Mg2Pb (Fm-3m), at 2 GPa; r2SCAN (remark: doubtful: the gap is so narrow that the bands may be inverted); electron effective mass: 0.24 m0 [experiment: Mg2Pb (Fm-3m) at ambient pressure: electron mass 0.04 m_e]
HfO8Sn3 (C222, #21), (001) in-plane biaxial strain of -0.75%; mBJ (remark: doubtful); hole effective mass (harmonic mean over directions): 3.238 m0
ordered SnSe1.25Te0.75 (Pm, #6); rev-vdW-DF2; cell volume per atom: 30.5 Å^3/atom
L10 FeNi (P4/mmm, #123); AM05; magnetic moment: 1.58 μ_B/atom [experiment: Fe0.5Ni0.5 (alloy, Fm-3m): saturation moment per atom 1.65 μB (magnetisation)]
CoSiV (F-43m, #216), (001) in-plane biaxial strain of -3%; WC; calculated direct gap Eg,dir: 0.691 eV
Y3Sc2InN6 (Cm), -1.5% biaxial strain in the (010) plane; PBEsol; electron effective mass: 0.32 m0
MgO3Zn2 (Cmc21, #36), uniaxially strained by -0.8% along [010]; HSE06@PBE; calculated band gap: 3.10 eV [experiment: MgO3Zn2 (alloy, P63mc): band gap 3.99 eV (film, optical transmission)]
O6PbSnZr2 (P4/mmm, #123); PBEsol; E_form: -2.47 eV atom⁻¹
MnCoC2O6 (R-3); PBEsol; elastic tensor component C44: 43.32 GPa; largest local spin magnetic moment μ_spin: 4.068 μB; VRH Poisson's ratio: 0.316; polycrystalline P-wave velocity: 6.628 km/s; speed of sound (shear waves, polycrystal): 3.438 km/s; ΘD (elastic): 541.2 K
As2MnNa2Zn (P-4m2, #115), in the Na2MnZnSb2 lattice; PBE; ⟨dNN⟩: 2.872 Å; As-site bond length averaged over the 4 nearest neighbours: 2.657 Å
rock-salt SiC (Fm-3m); GFN1-xTB (tight binding); calculated band gap: 3.29 eV [experiment: SiC (4H, P63mc): band gap 3.27 eV]
layered Li2MnO3 (C2/m, #12); LDA; lattice parameter a: 4.833 Å; length of lattice vector b: 8.356 Å; unit cell dimension c: 4.905 Å; density: 4.154 g/cc; ⟨dNN⟩: 1.915 Å; conventional unit cell angle β: 109.4 deg [experiment: a = 4.937, b = 8.532, c = 5.03 Å (diffraction, on the paper's own axes), density 3.868 g/cm³ (monoclinic C/2m, powder, pycnometry)]
GeS, two-dimensional (2D) nanosheet; PBE; lattice parameter a: 3.653 Å; ⟨dNN⟩: 2.422 Å; height difference Δz between the highest and lowest atoms: 2.551 Å; smallest first-neighbour distance of sulfur: 2.422 Å; maximum distance from S to its first-shell neighbors: 2.465 Å
AlAsGa4PSb3 (Cm, #8), +3% [001] uniaxial strain, lateral dimensions fixed; PBE+D4; calculated band gap: 0.00 eV
Ag3ClBr2 (P-6m2); HSE06@PBE; calculated direct gap Eg,dir: 2.179 eV
Na3As-type AsK3 (P63/mmc, #194); LDA; bulk modulus B: 16 GPa